DFT results

Q: What does r2SCAN+rVV10 give for CuGe2P3 (Cc)?
A: The mass density is 4.41 g cm⁻³, the energy above the convex hull of competing phases is -36 meV/atom and the E_coh per atom is 3.95 eV atom⁻¹.
Experimentally, CuGe2P3 (phase not stated) has a density of 4.318 g/cm³.

Q: What does r²SCAN give for the (110) surface of Hf3Cu4 (I4/mmm)?
A: The work function Φ is 4.3 eV.

Q: What does the study of a defect in HSE06 (with r2SCAN+rVV10's lattice and size correction) give for a substitutional chlorine impurity at the sulfur site in CdI2-type HfS2?
A: The depth of the defect donor level from the conduction band edge (HSE06 hybrid functional) is 0.15 eV and the deepest defect level from the nearest band edge (HSE06) is 0.15 eV.

Q: What does r²SCAN give for RbPt4Ge4 (I4/m)?
A: The mass density is 10.61 g cm⁻³, the energy above the convex hull of competing phases is -2 meV/atom, the E_coh per atom is 4.83 eV atom⁻¹ and the N(EF) is 0.14 per eV per atom.

Q: What does r²SCAN give for ZrFe6Ge6 (P6/mmm)?
A: The mean atomic volume is 14 Å³ per atom.
Measurements on it find a volume of 13.59 Å³/atom (diffraction).

Q: What does r²SCAN give for AgHg2AlSe4 (I-42m)?
A: The mean atomic volume is 27 Å³ per atom.

Task: estimate the r2SCAN+rVV10 result for a GeSb3S6(110) slab (Cmc2_1).
Answer: VBM depth below vacuum 4.8 eV

Q: What does r2SCAN+rVV10 give for brucite Mg(OH)2 (P-3m1)?
A: The modulus of rigidity is 46 GPa and the Young's modulus of elasticity is 109 GPa.
Measurements on it find a shear modulus of 33.4 GPa (Brillouin elastic constants).

Q: What does r2SCAN+rVV10 give for La9Sb5O5 (P4/n)?
A: The formation energy from the elements is -2.5 eV atom⁻¹.

Task: estimate the r²SCAN result for Ti3Tc2In (P4/mmm).
Answer: computed energy band gap 0.0 eV

Task: estimate the RPBE result for a Li3Rh2Bi2(0001) slab (R3m) (slab: large).
Answer: RPBE adsorption energy of O -0.99 eV, OH adsorption energy (RPBE) -1.83 eV and ΔE(*O) − ΔE(*OH) (GGA-RPBE) 0.84 eV

Q: What does r2SCAN+rVV10 give for α-BeSO4?
A: The mass density is 2.58 g cm⁻³, the energy above the convex hull of competing phases is -174 meV/atom and the E_coh per atom is 5.08 eV atom⁻¹.
In experiments on it, the density is 2.43 g/cm³.

Q: What does r²SCAN give for a neutral O vacancy in NiGaO3 (P-1)?
A: The vacancy-induced Δμ_tot is 0.00 Bohr magnetons.

Task: estimate the r²SCAN result for LuTi2Ga4 (I4/mmm).
Answer: formation energy from the elements -0.6 eV atom⁻¹

Task: estimate the derived from the study of a defect (r2SCAN, against HSE06's band edges), and from the study of self-trapping (r2SCAN, with the carrier's self-interaction removed) result for Rb2LiPO4 (Cmc2_1).
Answer: reaction energy for replacement of a hole by a proton -0.31 eV

Q: What does r2SCAN+rVV10 give for Y2AsO (Pmmn)?
A: The mean atomic volume is 21 Å³ per atom.